| formula | space group | case | experimental value | theory | remark | theoretical bandgap energy [eV] |
|---|---|---|---|---|---|---|
| Cu₃AsS₄ | No. 215 | - | Cu3AsS4 (Pmn21): band gap 1.28 eV (powder, diffuse reflectance absorption edge) | HISS | doubtful | 0.96 |
| Ti8In | I4/mmm | - | - | HSE | - | 0.00 |
| CuNi5B6 | Cm | - | - | LDA | - | 0.00 |
| TaPtGa | No. 216 | -1% uniaxial deformation along [110] | - | HSE | - | 1.51 |
| LiYSe₂ | No. 141 | constrained to the LiYS₂ lattice | - | WC | - | 1.17 |
| NbAgCu₄ | No. 216 | - | - | HSEsol | - | 0.00 |
| TeO3 | R-3c | +1.6% uniaxial strain along [0001], other dimensions held | unstrained TeO3 (VF3-type rhombohedral (phase I, beta-TeO3), R-3c): band gap 3.25 eV (powder) | evGW@r²SCAN | - | 3.76 |
| GaN | No. 160 | (0001) in-plane biaxial strain of +1.6%, no out-of-plane cell relaxation | unstrained GaN (adamantine): band gap 3.4 eV (300 K) | r²SCAN | - | 1.98 |
| cubic Ba2BiTaO6 | Fm-3m | - | Ba2BiTaO6 (R-3): band gap 3.2 eV (film, 40 nm, optical absorption) | evGW@r²SCAN | - | 4.37 |
| TiGeS₂Se₂ | No. 12 | constrained to the SiGeS₂Se₂ lattice | - | HSE | - | 0.00 |
| B2Al4AsSb5 | P3m1 | - | - | BLYP | - | 0.00 |
| GeSi₂ | No. 164 | under 1 GPa | - | B3PW91 | - | 1.58 |
| BeO | No. 216 | ε_biax = -1% in the (110) plane | unstrained BeO (wurtzite, P63mc): band gap 10.6 eV | DD-RSH-CAM | - | 10.89 |
| Nb2Mn3Sn | R-3m | on the lattice of Nb2Mn3Ge | - | HSE | - | 0.00 |
| La3Te2S | P-3m1 | - | - | HISS | - | 0.00 |
| Rb₂MoCl₄Br₂ | No. 139 | constrained to the Cs₂MoCl₄Br₂ lattice | - | r²SCAN+SOC | doubtful: the gap is so narrow that the bands may be crossed or inverted | 0.09 |